First-principles data

r²SCAN+rVV10 gives AgBCl$_4$ in P$\bar{4}$2c, no. 112 a volume of 25.7 Å³/atom.

r2SCAN meta-GGA predicts that Au$_2$AgBa$_8$ in C2/m, no. 12 has a volume of 44.6 Å³/atom.

r2SCAN meta-GGA gives Pt$_7$Ca$_2$Si$_{12}$ in P$\bar{3}$, no. 147 a volume of 16.2 Å³/atom.

r2SCAN meta-GGA gives Ga$_6$CrAm$_2$ in Fm$\bar{3}$m, no. 225 a volume of 19.6 Å³/atom.

r²SCAN+U predicts that PuNaO$_3$ in Pnma, no. 62 has a volume of 13.7 Å³/atom.

r2SCAN meta-GGA predicts that GaRhFe$_2$ in F$\bar{4}$3m, no. 216 has a volume of 12.8 Å³/atom.

r2SCAN meta-GGA predicts that LaRhGa3 in I4mm has a volume of 19.8 Å³/atom.

In the lab, CuSiF6·4H2O (P21/c) shows a volume of 8.87 Å³/atom (296 K, diffraction). r²SCAN+U+rVV10 gives CuSiF6·4H2O in P21/c a volume of 8.4 Å³/atom.